| Crystal | Symmetry | Functional | Volume [Å³/atom] | measured |
|---|---|---|---|---|
| BaMnO<sub>6</sub>Rh | #149 | r2SCAN meta-GGA | 14 | - |
| C14H12N4 | P-1 | r2SCAN+rVV10 | 10 | - |
| AgGeLi<sub>4</sub> | #63 | r2SCAN meta-GGA | 15 | - |
| AlBiNi<sub>2</sub>Zr<sub>2</sub> | #122 | r2SCAN meta-GGA | 19 | - |
| Rh<sub>3</sub>Zn<sub>2</sub> | #123 | r2SCAN meta-GGA | 13 | - |
| C<sub>10</sub>H<sub>12</sub>Cl<sub>2</sub>O<sub>4</sub> | #14 | r2SCAN+rVV10 | 10 | - |
| Hg2In2ClF | No. 26 | r2SCAN+rVV10 | 24 | - |
| Cs3TlTh2Te6 | C2/m | r2SCAN+rVV10 | 43 | - |
| BNb<sub>2</sub>Sb | #194 | r2SCAN meta-GGA | 17 | - |
| LaN<sub>4</sub>ZnZr<sub>2</sub> | #63 | r2SCAN meta-GGA | 13 | - |
| Br<sub>8</sub>IRb<sub>2</sub> | #2 | r2SCAN+rVV10 | 36 | - |
| Ag3(AsO4)2 | P1 | r2SCAN meta-GGA | 16 | - |
| AcCaN<sub>4</sub>Os<sub>2</sub> | #139 | r2SCAN meta-GGA | 14 | - |
| CuIn<sub>5</sub>LaNi | #44 | r2SCAN meta-GGA | 22 | - |
| MgSe<sub>4</sub>SnZn | #82 | r2SCAN+rVV10 | 26 | - |
| BiO<sub>4</sub>Y | #88 | r2SCAN meta-GGA | 13 | - |
| FeIr<sub>6</sub>Ni<sub>5</sub> | #71 | r2SCAN meta-GGA | 13 | - |
| Ba<sub>2</sub>Te<sub>5</sub>ZnZr | #36 | r2SCAN+rVV10 | 34 | - |
| GaUI6 | C2/m | r2SCAN+rVV10 | 41 | - |
| Ca<sub>2</sub>F<sub>9</sub>NaRb<sub>3</sub> | #164 | r2SCAN meta-GGA | 18 | - |
| La4N2S3 | C2/c | r2SCAN meta-GGA | 24 | - |
| Ag<sub>5</sub>Cl<sub>8</sub>La | #82 | r2SCAN meta-GGA | 23 | - |
| CoPt9In2 | P4/mmm | r2SCAN meta-GGA | 16 | - |
| ordered Sn<sub>0.5</sub>Ge<sub>0.5</sub>Se | #11 | r2SCAN+rVV10 | 25 | - |
| Ir<sub>4</sub>MnSc<sub>3</sub> | #123 | r2SCAN meta-GGA | 16 | - |
| CuScSnS3 | Cmc21 | r2SCAN meta-GGA | 20 | - |
| K3Bi3NpSe8 | R-3m | r2SCAN+rVV10 | 32 | - |
| AgGaZn<sub>6</sub> | #148 | r2SCAN meta-GGA | 15 | - |
| C11H12Cl2 | P-1 | r2SCAN+rVV10 | 10 | - |
| AuMnPSr | #129 | r2SCAN meta-GGA | 22 | - |
| ordered Sr<sub>1.5</sub>Ca<sub>0.5</sub>UN<sub>3</sub> | #12 | r2SCAN meta-GGA | 16 | - |
| C4H10BClN2O | P-1 | r2SCAN+rVV10 | 9 | volume = 10.04 Å³/atom (173 K, diffraction) |